Simulation summary

Calculations on monoclinic Mg5Sn2 [C2/m, No. 12] (keeping the In5Sn2 lattice) with DFT-PBEsol yield a mean nearest-neighbor separation of 3.191 Å and an average of the 12 shortest interatomic distances from the Mg site of 3.323 Å.
With DFT-HSE06, we obtain for rhombohedral CsSrCaO6Br [R3, No. 146] a cell volume per atom of 16.3 Å³/atom.
Calculations on monoclinic HfZr2S3Te3 [Cm, No. 8] with r2SCAN+D3(BJ) yield an E_form of -1.44 eV/atom.
Calculations on InSnTe2 [P4/mmm] with SCAN (remark: doubtful: it includes the strain energy of another functional's geometry) yield an E_form of -0.25 eV/atom.
Calculations on B2 nickel titanium with MS0 yield an E_form of -0.37 eV/atom. Measurements on it find a formation enthalpy of -62.19 kJ/mol (solution calorimetry in liquid Al).
With DFT-PBEsol, we obtain for ZrWCoSi2 [I-4m2] (+1.5% biaxial strain in the (001) plane) a cell volume per atom of 15.1 Å³/atom.
Calculations on La4TaAs2Te [P2/m] with DFT-HSE06 (remark: doubtful: the run may have ended in a false, metastable or unconverged electronic or spin state) yield an E_form of -0.81 eV/atom.
With DFT-r2SCAN, we obtain for tetragonal Sc5NiAg4 [P4/mmm, No. 123] a cell volume per atom of 19.0 Å³/atom.